Computed values

Al3BN2P2 (P-4m2), +2.4% biaxial strain in the (001) plane, other dimensions held by HISS → calculated bandgap energy 1.74 eV
CaPdSiN (P4/nmm) by r²SCAN → room-temperature resistivity 27.9 uOhm cm
InAl4P3As2 (I-4m2) by GGA-PBEsol → lowest zone-center optical phonon frequency (negative if imaginary) 53.28 cm-1
K2S (Pnma) by GGA-PBEsol (remark: without LO-TO splitting) → ω_max(Γ) 206 cm-1
BiNbO4 (Cmc2_1) by GGA-PBEsol → volume 13.7 A^3/atom [experiment: BiNbO4 (P-1): volume 13.55 Å³/atom (diffraction)]
Mg2Rh4GaSi (P4/mmm) by HSE → calculated bandgap energy 0.00 eV
TiNi5 (Cmmm), uniaxial strain ∥ [001]: -2% by SOGGA → electronic density of states near the Fermi level (within about 0.2 eV) 1.037 states/eV per atom, strain energy E_s 2.279 meV atom⁻¹, σ_uniaxial (tensile > 0) -3.200 GPa
Pb3S2Se (C2/c) by PET-OMat-S (machine-learned potential) → VRH shear modulus G 24.74 GPa, E_VRH 63.56 GPa, Voigt-Reuss-Hill Poisson ratio ν_VRH 0.285, longitudinal wave speed c_L in a polycrystal 3.301 km/s, aggregate shear-wave velocity V_S 1.811 km/s, Debye temperature Θ_D from the average sound velocity 197.8 K
BeZn2Te3 (Cmc2_1) by PET-OMat-S+D3(BJ) (machine-learned potential) → volume 25.9 A^3/atom
MgHgZn2Te2Se2 (C2) by GGA-PBEsol → harmonic mean of the directional hole effective masses 0.208 m_0, VRH shear modulus G 18.43 GPa, E_VRH 49.16 GPa, highest Γ-point phonon frequency of the simulation cell 295.0 cm-1, mixing enthalpy with respect to I-42m MgHgZn2Se4 and I-42m MgHgZn2Te4 7.921 meV atom⁻¹, Voigt-Reuss-Hill Poisson ratio ν_VRH 0.334
SrCaZrPbO6 (R3), uniaxial ε_[1-100] = +1.6%, ε_⊥ = 0 by evGW0@PBEsol → calculated smallest valence-to-conduction band gap at the same k-point 3.769 eV
HfIrPtAu (Pmmm) by HSE → volume 16.2 A^3/atom